Simulation summary

At the SevenNet-0 (machine-learned potential) level, the (11-20) face of rubidium lanthanum oxide (RbLaO2) (space group R-3m, #166) (d_slab = 7.5 Å) shows a surface energy of 0.64 J/m2.
At the PBEsol level, niobium substituting for titanium in titanium nitride (TiN) (with 12.5% niobium) shows a density of states within about 0.4 eV of the Fermi level of 0.394 states/eV per atom.
According to PBEsol, sodium vanadium oxide (Na3VO4) (space group I-42m, #121) (ε_biaxial = +2.4%, strain plane (001)) has a lattice constant a of 5.119 Å and a lattice constant c of 9.166 Å.
According to r²SCAN, the (11-20) face of scandium yttrium aluminum nitride (ScYAlN3) (space group P3m1, #156) (d_slab = 9.5 Å) has an ionization potential of 3.19 eV.
According to r²SCAN, NbW6 (space group Fmmm) has a density of states within about 0.4 eV of the Fermi level of 0.391 states/eV per atom.
According to PBEsol+SOC, the (11-20) face of tantalum niobium carbide (TaNbC2) (space group P-6m2, #187) (d_slab = 3.7 Å) has a work function of 4.01 eV.
At the PBE level, sulfur substituting for chlorine in Bi2LuO4Cl (space group P4/mmm, #123) (substitution level 1/4) (remark: doubtful) shows a net spin moment of the cell of 0.853 μB and a largest spin moment on one atom of 0.267 μB.
At the PBEsol level, Mg substituting for Na in NaH (space group Fm-3m) (1 in 16) shows a calculated widest gap near the Fermi level of 2.927 eV and a calculated gap between filled and empty levels of 0.000 eV.
According to r²SCAN+D3(BJ), MoW3S4Te3Se (space group Pm, #6) has an electron effective mass of 0.55 m_e.
At the r²SCAN level, neutral tin on the zirconium site in barium zirconium tin oxide (Ba2ZrSnO6) (space group Fm-3m, #225) (40-atom simulation cell, with respect to the elemental phases) shows a formation energy of 5.88 eV.
At the PET-MAD-S 1.6 (machine-learned potential) level, SnPbSeTe (space group R3m, #160) shows a formation energy of -0.47 eV/atom.
At the revPBE+D3(BJ) level, the (010) surface of In4AlP3Sb2 (space group Cm) (8.5 Å film) shows an electron affinity of 3.74 eV.
At the PBEsol level, In substituting for Si in Ge7Si (space group P3m1) (1 in 4) (remark: doubtful) shows a substitution energy of 0.57 eV.
According to PBE, boron substituting for carbon in hafnium titanium carbide (HfTiC2) (space group R-3m, #166) (substitution level 1/14) has a density of states within about 0.4 eV of the Fermi level of 0.182 states/eV per atom.
At the SevenNet-l3i5 (machine-learned potential) level, PbSbAsO6 (space group P-31c, #163) shows a bulk modulus of 99 GPa.
When MgZn2O3 (alloy, P63mc) is measured, the band gap is 3.99 eV (film, optical transmission). According to r²SCAN, magnesium zinc oxide (MgZn2O3) (space group Cmc2_1, #36) has a calculated band gap of 1.98 eV.
According to rev-vdW-DF2, Pb4TeS3 (space group Pm-3m) has a bulk modulus of 48 GPa.
At the PBEsol level, a ZrHf2CN2(001) slab (space group I4/mmm, #139) (d_slab = 13.9 Å) (remark: doubtful: it includes the strain energy of another functional's geometry) shows a surface energy of 1.49 J/m2.
According to r²SCAN, SnHf2SiO8 (space group P-1, #2) (remark: doubtful: it includes the strain energy of another functional's geometry) has an energy of mixing from Sn3SiO8 and Hf3SiO8 in the R-3 structure of -1.397 meV/atom.
At the HSE06@PBE level, a free-standing 2D crystal of WSSe (space group P-3m1, #164) (2 ML) shows an electron affinity of 3.10 eV.
According to PBE, Ga substituting for Si in SiC (space group Imm2) (under -3% of biaxial strain in the (110) plane, 1 in 16) (remark: doubtful: it includes the strain energy of another functional's geometry) has a substitution energy of 2.97 eV.
According to PBEsol, Te5Se (space group C2, #5) has a shortest distance between two atoms of 2.697 Å.
In the lab, MgO (Fm-3m) shows an ionisation energy of 6.7 eV (MIES). According to PBEsol, the (001) surface of MgO (space group Fm-3m) (10.4 Å film) has an ionization potential of 5.18 eV.
According to r²SCAN, the Mn-Cu-Sn compound Mn3Cu3Sn2 (space group Amm2, #38) has a magnetic moment of 1.33 μB/atom.
At the PET-OMat-S (machine-learned potential) level, the (100) surface of In2GaAs3 (space group I-4m2) (6.3 Å film) shows a surface energy of 0.49 J/m2.
Measurements on Li (P63/mmc) find a volume of 21.34 Å³/atom (78 K, diffraction). At the PET-MAD-S 1.6 (machine-learned potential) level, hcp Li (space group P6_3/mmc, #194) shows a volume of 21.1 Å³/atom.
At the PBE level, a neutral antimony interstitial in indium gallium antimonide (In4GaSb5) (space group R3m, #160) (30-atom simulation cell) shows a density of states within about 0.4 eV of the Fermi level of 0.106 states/eV per atom.
At the r²SCAN level, a neutral Hf vacancy in HfAl3 (space group C2/m) (32-atom cell) shows a mean outward shift of the defect site's first shell of neighbours of -0.049 Å and a largest shift of a host atom of 0.119 Å.
At the PBEsol level, a monoclinic Co3Se4(001) slab (d_slab = 15.8 Å) shows a magnetic moment of 0.09 μB/atom.
According to PBE, arsenic substituting for germanium (site 5 of 5) in Ge5Si3 (space group P3m1, #156) (substitution level 1/20) has a lattice constant a of 4.002 Å, a lattice constant c of 13.05 Å, a mean distance from the doped site to its 4 nearest neighbours of 2.505 Å and a change in volume per atom of 0.538 %.
At the LDA level, Sc3InGa2N6 (space group P3m1) shows a hole mass (harmonic mean over directions) of 0.640 m_e and an energy of mixing from ScInN2 and ScGaN2 in the P3m1 structure of 21.52 meV/atom.
At the PBEsol level, an AlIn2PAs2(010) slab (space group Imm2, #44) (d_slab = 6.2 Å) shows an ionization potential of 5.06 eV.